Volume, by material and method

### AgZnPS4 (Pna21)
| source | value | notes |
|---|---|---|
| DFT-HSE06 | 21.35 Å³/atom | calculated |
| DFT-r2SCAN | 20.93 Å³/atom | calculated |
| lab | 20.59 Å³/atom | diffraction |

### Ho4Sb3 (I-43d)
| source | value | notes |
|---|---|---|
| DFT-r2SCAN | 27.04 Å³/atom | calculated |
| r2SCAN+rVV10 | 26.67 Å³/atom | calculated |
| lab | 26.67 Å³/atom | diffraction |

### KFeP2O7 (P21/c)
| source | value | notes |
|---|---|---|
| r2SCAN+U | 13.29 Å³/atom | calculated |
| lab | 13.10 Å³/atom | diffraction |

### BaB2O3(OH)2 (P2/c)
| source | value | notes |
|---|---|---|
| DFT-r2SCAN | 9.88 Å³/atom | calculated |
| lab | 9.91 Å³/atom | 293 K, diffraction |

### C12H5Cl5 (P-1)
| source | value | notes |
|---|---|---|
| r2SCAN+rVV10 | 13.81 Å³/atom | calculated |
| lab | 14.60 Å³/atom | 296 K, diffraction |

### Sc2(TeO3)3 (P21/c)
| source | value | notes |
|---|---|---|
| DFT-r2SCAN | 15.17 Å³/atom | calculated |
| lab | 14.97 Å³/atom | 298 K, diffraction |

### BaZr4(PO4)6 (R-3)
| source | value | notes |
|---|---|---|
| DFT-r2SCAN | 14.96 Å³/atom | calculated |
| lab | 14.77 Å³/atom | diffraction |

### K3Eu(PO4)2 (P21/m)
| source | value | notes |
|---|---|---|
| DFT-r2SCAN | 14.18 Å³/atom | calculated |
| lab | 14.08 Å³/atom | diffraction |

### SrB2S4 (P21/c)
| source | value | notes |
|---|---|---|
| DFT-r2SCAN | 19 Å³/atom | calculated |
| DFT-HSE06 | 19.03 Å³/atom | calculated |
| r2SCAN+rVV10 | 18.66 Å³/atom | calculated |
| lab | 18.67 Å³/atom | diffraction |

### C8H12Cl6N6O2Sn (P-1)
| source | value | notes |
|---|---|---|
| r2SCAN+rVV10 | 12.09 Å³/atom | calculated |
| lab | 12.55 Å³/atom | 295 K, diffraction |

### PbP2O6 (P21/c)
| source | value | notes |
|---|---|---|
| DFT-r2SCAN | 14.21 Å³/atom | calculated |
| lab | 13.91 Å³/atom | diffraction |

### lillianite Pb3Bi2S6
| source | value | notes |
|---|---|---|
| DFT (LDA) | 24.61 Å³/atom | calculated |
| DFT-PBEsol | 25.3 Å³/atom | calculated |
| DFT-PBE | 26.72 Å³/atom | calculated |
| MS2 | 25.75 Å³/atom | calculated |
| vdW-DF2 | 29.04 Å³/atom | calculated |
| lab | 25.89 Å³/atom | diffraction |

### TmPt2Si2 (I4/mmm)
| source | value | notes |
|---|---|---|
| DFT-r2SCAN | 16.8 Å³/atom | calculated |
| lab | 16.73 Å³/atom | diffraction |

### C8H6BrN3O2 (P-1)
| source | value | notes |
|---|---|---|
| r2SCAN+D3(BJ) | 10.69 Å³/atom | calculated |
| r2SCAN+rVV10 | 10.52 Å³/atom | calculated |
| rVV10 | 10.64 Å³/atom | calculated |
| PET-MAD-S 1.6+D3(BJ) (machine-learned potential) | 10.8 Å³/atom | calculated |
| lab | 11.27 Å³/atom | 298 K, diffraction |

### KCO3 (P21/c)
| source | value | notes |
|---|---|---|
| DFT-r2SCAN | 15.78 Å³/atom | calculated |
| lab | 15.44 Å³/atom | diffraction |
| lab | 14.96 Å³/atom | diffraction |
| lab | 15.33 Å³/atom | diffraction |

### CoSn2F6·6H2O (P-1)
| source | value | notes |
|---|---|---|
| r2SCAN+U+rVV10 | 10.57 Å³/atom | calculated |
| lab | 11.44 Å³/atom | diffraction |